When CaAgP (P-62m) is measured, the volume is 19.93 Å³/atom (diffraction).
Q: What does PET-MAD-S 1.6 (machine-learned potential) give for hexagonal CaAgP (P63/mmc, #194)?
A: The mean atomic volume is 21 Å^3/atom.

In the lab, TiCu (P4/mmm) shows a volume of 14.08 Å³/atom (diffraction).
Q: What does r2SCAN meta-GGA give for CsCl-type TiCu?
A: The mean atomic volume is 14 Å^3/atom.

Task: estimate the PET-MAD-S 1.6 (machine-learned potential) result for monoclinic HfZrO4 (P21/m, #11).
Answer: mean atomic volume 21 Å^3/atom

Task: estimate the HISS result for V4MoAl (P4/mmm) (at 6 GPa).
Answer: mean atomic volume 13 Å^3/atom

Q: What does r2SCAN meta-GGA give for tetragonal In3P2Bi (I-4m2, #119)?
A: The mean atomic volume is 30 Å^3/atom.

Task: estimate the PBEsol0+SOC result for orthorhombic Ba4SbCl5 (Immm, #71).
Answer: mean atomic volume 37 Å^3/atom

Q: What does DFT (PBEsol) give for Mg2SSe (P-4m2)?
A: The mean atomic volume is 24 Å^3/atom.

Q: What does SCAN give for ScCu2Si2 (I4/mmm)?
A: The mean atomic volume is 14 Å^3/atom.

Q: What does DFT (PBEsol) give for SbCu (P63/mmc)?
A: The mean atomic volume is 19 Å^3/atom.

Task: estimate the HSE06 hybrid DFT result for trigonal Rh3PtGa2 (P-3m1, #164).
Answer: mean atomic volume 14 Å^3/atom

When WAlO4 (C2/m) is measured, the volume is 9.78 Å³/atom (diffraction).
Task: estimate the DFT (PBEsol) result for orthorhombic WAlO4 (Cmmm, #65).
Answer: mean atomic volume 10 Å^3/atom

Task: estimate the MACE-MPA-0 (machine-learned potential) result for TaGe (Cmcm) (remark: doubtful: it relaxed to a cell whose proportions differ from the given one's by over 8%).
Answer: mean atomic volume 17 Å^3/atom

In experiments on GeS (Pnma), the volume is 20.48 Å³/atom (diffraction).
Q: What does DFT-LDA give for GeS (P4/nmm)?
A: The mean atomic volume is 19 Å^3/atom.

Q: What does rigid-ion Morse (force field) give for cubic SrCa3O4 (P-43m, #215)?
A: The mean atomic volume is 20 Å^3/atom.

Task: estimate the r2SCAN+rVV10 result for monoclinic LaLuNb2O8 (Cm, #8) (-1% biaxial strain in the (001) plane).
Answer: mean atomic volume 13 Å^3/atom

Task: estimate the r2SCAN meta-GGA result for monoclinic PbBiO2F (P21/m, #11) (-1.5% uniaxial strain along [001]).
Answer: mean atomic volume 18 Å^3/atom